Simulation summary

r2SCAN gives a neutral Ga vacancy (site 2 of 2) in Sc3Ga3Al2N8 (Cmm2) (32-atom cell) an average displacement of first-nearest-neighbor atoms away from the defect site of 0.235 Å and a largest atomic shift in the host crystal of 0.238 Å.

BLYP+D3 gives a neutral hydrogen interstitial defect (H_i) in ordered In0.75Ga0.25N (I-42m, tetragonal) (32-atom cell, from the pure elements) (remark: doubtful: it includes the strain energy of another functional's geometry) a formation enthalpy of 1.3 eV.

MACE-MPA-0 (machine-learned potential) gives the (100) surface of FeTi4 (I4/m, tetragonal) (14.1 Å film) a γ_surf of 2.2 J m⁻².

PBEsol gives titanium incorporated on the hafnium sublattice (Ti_Hf) in Al8CoHf2 (P4/mmm, tetragonal) (1 in 8) a density of states within about 0.4 eV of the Fermi energy of 0.397 states/eV per atom.

r2SCAN predicts that the (100) surface of Ni2RuW (I4/mmm, tetragonal) (7.3 Å film) has an electron work function of 4.6 eV.

r2SCAN predicts that a thin (100)-oriented layer of Mo4W4Ta (about 10 Å thick (on the ordered crystal's own axes), with Cr for the outermost Mo) has a total magnetic moment per atom of 0.7 Bohr magnetons per atom.

WC predicts that the (111) surface of SnRa2 (Fm-3m, cubic) (9.8 Å film) (remark: doubtful: it includes the strain energy of another functional's geometry) has a γ_surf of 0.3 J m⁻².

PBEsol gives the (001) surface of AlY (Cmcm, orthorhombic) (8.8 Å film) an electron work function of 3.5 eV.

rVV10 gives a 2D form of Al2Mg2Se5 (P-3m1, trigonal) (2 layers) a conduction band minimum below the vacuum level of 3.7 eV.

r2SCAN gives VInCsCl6 (P312, trigonal) (remark: not the ground state; doubtful) an orientationally averaged effective hole mass (harmonic average) of 7.559 m_e.

HSEsol gives the (001) surface of Mo11V (Immm, orthorhombic) (19.8 Å film) a density of states within about 0.2 eV of the Fermi energy of 0.520 states/eV per atom.

r2SCAN gives the (110) surface of CuAgScY (P4mm, tetragonal) (7.2 Å film) a γ_surf of 1.2 J m⁻².

r2SCAN-L gives a neutral gallium vacancy (V_Ga) (site 6 of 6) in Ga6NP5 (P3m1, trigonal) (48-atom cell, from the pure elements) (remark: doubtful: it includes the strain energy of another functional's geometry) a formation enthalpy of 4.1 eV.

PBEsol predicts that Ni4Au2Si7 (C2/m) has an average volume per atom of 14 Å³/atom.

r2SCAN gives As substituting for V in zircon-type ScVO4 (I41/amd) (1 in 8) a calculated largest gap near E_F of 3.155 eV and a calculated energy gap between occupied and unoccupied states of 3.155 eV. When undoped ScVO4 (I41/amd) is measured, the optical gap is 3.49 eV (77 K, lowest band of the luminescence excitation spectrum).

HSE06 gives a neutral O interstitial in MgZn7O8 (C2/m) (48-atom cell) a calculated largest gap near E_F of 3.187 eV and a calculated energy gap between occupied and unoccupied states of 3.187 eV.